compound, symmetry, method, cell volume per atom [Å^3/atom], observed
Ti6Al2O, P-3m1, r2SCAN, 15.0, -
YMoGe, "Pnma, no. 62", r2SCAN, 19.8, -
Sc4RhAgGa2, "R-3m, no. 166", r2SCAN, 18.5, -
La4N3S, "R-3m, no. 166", r2SCAN, 20.2, -
Zr2Ni9In, "P4/mmm, no. 123", r2SCAN, 12.7, -
Ag2SnSbTe4, "P2/m, no. 10", r2SCAN+rVV10, 27.5, -
C7H5Cl2FN2O3, P-1, r2SCAN+rVV10, 10.9, "volume = 11.38 Å³/atom (173 K, diffraction)"
KCuRhBr6, "C2, no. 5", r2SCAN+rVV10, 29.4, -
Rh5PdAl6, "Immm, no. 71", r2SCAN, 13.4, -
Pr2Ni5B4, "C2/m, no. 12", r2SCAN, 12.5, -
C7H8N2O2, "P-1, no. 2", r2SCAN+rVV10, 9.1, "volume = 10.10 Å³/atom (223 K, diffraction)"
NbV5W6, "Immm, no. 71", r2SCAN, 14.8, -
Fe2CoPdPt4, P4mm, r2SCAN, 14.1, -
Na2MnNpTe4, P2/m, r2SCAN+rVV10, 30.0, -
CsRbUSe3, "C2/c, no. 15", r2SCAN+rVV10, 38.7, -
BaLa2Se4, "Pnma, no. 62", r2SCAN+rVV10, 30.9, -
Sr5Ag2F12, "C2/m, no. 12", r2SCAN, 16.8, -
Pd2TiTe3, "P21/m, no. 11", r2SCAN+rVV10, 24.4, -
Ca3ZnGa3, "C2/m, no. 12", r2SCAN, 23.9, -
Li3AmAs2, P-3m1, r2SCAN, 18.2, -
Fe3Rh5, "Cmmm, no. 65", r2SCAN, 13.5, -
MnHf3N4, "I4/mmm, no. 139", r2SCAN, 11.4, -
FeNpO4, "P21/c, no. 14", r2SCAN+U, 12.9, -
La4AgC, "C2/c, no. 15", r2SCAN, 28.8, -
TaCrMn, Imma, r2SCAN, 13.7, -
Ba12MgIn7, R-3, r2SCAN, 48.1, -
C15H18O5S2, "Cc, no. 9", r2SCAN+rVV10, 9.1, -
Ca2MgAg3, "P63/mmc, no. 194", r2SCAN, 22.8, -
Ba2Rh3O9, "I23, no. 197", r2SCAN, 14.8, -
La2Rh3PdSn2, "P3m1, no. 156", r2SCAN, 21.4, -
Zn2NiAsO6, C2/c, r2SCAN+U, 10.3, -
RbGeAs, "R3m, no. 160", r2SCAN+rVV10, 28.5, -